First-principles data

HfNiRh6 (space group P4/mmm) was studied in the learned potential PET-OMATPES, at its own relaxed structure and not DFT's, where its volume, as a learned potential alone relaxes it equals 14.12 Å³ per atom, its formation energy, as a learned potential alone relaxes it equals -0.356 eV per atom and its energy above rivals, as a learned potential alone relaxes it equals 47 meV per atom.
Experiment gives Ta2O5 (Amm2) a band gap of 4.0 eV (powder, diffuse reflectance). Within hybrid DFT (HSE06), tantalum pentoxide (Ta2O5) (space group I-4) is found to have a calculated band gap of 4.42 eV.
Within DFT (r2SCAN), Zr4InC2S (space group P-6m2) is found to have a calculated band gap of 0.00 eV.
Within DFT (PBE), PtZnGa (space group F-43m) is found to have a net moment of 0.00 μB/atom.
Within r²SCAN, of the electrons alone, at long wavelengths, Rb3Lu2(PO4)3 (space group C2/c) is found to have a refractive index of 1.643 and a birefringence of 0.029.
Within DFT (r2SCAN), LiCuAs (space group P4/nmm) is found to have a volume of 15.2 Å³/atom.
LiSb(CO3)2 (space group R-3) (gap: HSE06, wavelength: 589, thickness: 500) was studied in r²SCAN with spin-orbit coupling, by independent particles and with the shift to HSE06's gap, where absorption reaches 1 per μm (remark: by direct transitions alone, 0.13 eV above the indirect gap), where its photon energy at which absorption reaches 1 per μm with spin-orbit coupling equals 4.49 eV.
Within r²SCAN+rVV10, SrCuSbF (space group P4/nmm) is found to have an energy of formation of -1.88 eV/atom.
In the lab, Y2Ti2O7 (Fd-3m) shows a density of 5030 kg/m³, or 5.03 g/cm³. yttrium dititanate (Y2Ti2O7) (space group P21) was studied in PBE0, where its calculated least direct gap equals 5.59 eV and its density equals 5.01 g/cm³.
Within hybrid DFT (HSE06), LaSbSiO6 (space group P312) is found to have a calculated least direct gap of 5.97 eV.
Within hybrid DFT (HSE06), Hg3W7P2S12 (space group P-6) is found to have a volume of 33.9 Å³/atom.
Bi2ZnTe4 (space group C2) was studied in hybrid DFT (HSE06), where its calculated least direct gap equals 0.75 eV.